Computed values

We ran DFT (PBEsol) on NaSr2SbO in No. 123 (remark: without LO-TO splitting) and found that its highest zone-center phonon frequency is 305 cm⁻¹.
We ran GAM on LuCoH6 in No. 166 (remark: without LO-TO splitting) and found that its highest zone-center phonon frequency is 1889 cm⁻¹.
We ran r²SCAN+D3(BJ) on wurtzite-derived Mg2PN3 (uniaxial [001] strain of +1%) (remark: without LO-TO splitting) and found that its highest zone-center phonon frequency is 1013 cm⁻¹.
When LaYCu2O4 in No. 164 is calculated with DFT (PBEsol) (remark: without LO-TO splitting), the highest zone-center phonon frequency is 718 cm⁻¹.
When ZrSn2S3Se3 in P3m1 (-0.75% uniaxial strain along [11-20]) is calculated with PET-MAD-S 1.6+D3(BJ) (machine-learned potential) (remark: without LO-TO splitting), the highest zone-center phonon frequency is 338 cm⁻¹.
When Ta3HfW2 in No. 123 is calculated with DFT (r2SCAN) (remark: without LO-TO splitting), the highest zone-center phonon frequency is 181 cm⁻¹.
When C11b Cr2Al in No. 139 is calculated with PET-OMat-S (machine-learned potential) (remark: without LO-TO splitting), the highest zone-center phonon frequency is 368 cm⁻¹.
We ran DFT (PBEsol) on ZrPt8 in No. 139 (cell parameters taken from WPt8) (remark: without LO-TO splitting) and found that its highest zone-center phonon frequency is 226 cm⁻¹.
When K2CdSiSe4 in No. 121 is calculated with hybrid DFT (HSE06) (remark: without LO-TO splitting), the highest zone-center phonon frequency is 415 cm⁻¹.
Experiment gives BP (zinc blende, F-43m) a highest zone-centre phonon of 794 cm⁻¹ (300 K, Raman scattering). We ran rVV10 on boron phosphide in No. 187 (remark: without LO-TO splitting) and found that its highest zone-center phonon frequency is 957 cm⁻¹.
We ran PET-OMat-S (machine-learned potential) on ZrNiB4 in No. 65 (remark: without LO-TO splitting) and found that its highest zone-center phonon frequency is 976 cm⁻¹.
When FeCo2NiN in No. 123 is calculated with DFT (r2SCAN) (remark: without LO-TO splitting), the highest zone-center phonon frequency is 728 cm⁻¹.